Simulation summary

* wurtzite gallium phosphide [P6_3mc, hexagonal]: LDA average volume per atom 19.7 Å3/atom [expt.: GaP (F-43m): volume = 20.24 Å³/atom (diffraction)]
* NbW2Mo3S6Se6 [P-62m, hexagonal], +1.5% axial strain in the [0001] direction: GFN1-xTB (tight binding) average volume per atom 18.2 Å3/atom
* Ba2NiMoSe6 [Fm-3m, cubic], pressure: 3 GPa: PBEsol average volume per atom 23.0 Å3/atom
* TiNb2MoC2 [Cm, monoclinic]: MACE-MPA-0 (machine-learned potential) average volume per atom 13.3 Å3/atom